{"formula": "hexagonal MoP", "xc": "r2SCAN+rVV10", "volume [Å³ per atom]": 14.3, "experiment": "volume = 14.35 Å³/atom (diffraction)"}
{"formula": "ordered Ta1.5Nb0.5Ru", "sg": "No. 38", "xc": "MACE-MPA-0 (machine-learned potential)", "volume [Å³ per atom]": 16.6}
{"formula": "Ti2Sn", "sg": "No. 194", "xc": "AM05", "volume [Å³ per atom]": 17.7, "experiment": "volume = 17.81 Å³/atom (diffraction)"}
{"formula": "Mg2SiO4", "sg": "No. 36", "xc": "r2SCAN+D4", "volume [Å³ per atom]": 8.6, "experiment": "Mg2SiO4 (Pnma): volume = 10.33 Å³/atom (298 K, diffraction)"}
{"formula": "Ti4IrCu", "sg": "No. 123", "xc": "MS0", "volume [Å³ per atom]": 15.3}
{"formula": "LaPtSiN", "sg": "No. 129", "xc": "r2SCAN meta-GGA", "volume [Å³ per atom]": 16.8}
{"formula": "Ta3V2", "sg": "Fmmm", "xc": "N12", "volume [Å³ per atom]": 15.8}
{"formula": "Ta2AgPdAl2", "sg": "No. 12", "xc": "EAM (force field)", "remark": "doubtful: it relaxed to a cell whose proportions differ from the given one's by over 8%", "volume [Å³ per atom]": 17.1}
{"formula": "KMnSe2", "sg": "No. 119", "xc": "r2SCAN meta-GGA", "volume [Å³ per atom]": 26.7}
{"formula": "MoCu2", "sg": "No. 123", "xc": "r2SCAN meta-GGA", "volume [Å³ per atom]": 17.1}
{"formula": "Mg2ZnCdTe4", "sg": "No. 82", "xc": "MACE-MPA-0 (machine-learned potential)", "volume [Å³ per atom]": 33.8}
{"formula": "Ta3W2", "sg": "No. 139", "xc": "EAM (force field)", "volume [Å³ per atom]": 17.0}
{"formula": "Ba2AlBiO6", "sg": "No. 225", "xc": "DFT (PBEsol)", "volume [Å³ per atom]": 13.3}
{"formula": "CS14", "sg": "No. 166", "case": "at a pressure of 4.5 GPa", "xc": "r2SCAN+D4", "volume [Å³ per atom]": 20.9, "experiment": "CS14 (R-3m) at ambient pressure: volume = 25.30 Å³/atom (diffraction)"}
{"formula": "CuHf2As3", "sg": "P-4m2", "xc": "HSE06 hybrid DFT", "volume [Å³ per atom]": 18.1}
{"formula": "Ni3InSn2", "sg": "R32", "xc": "DFT (PBEsol)", "volume [Å³ per atom]": 16.8}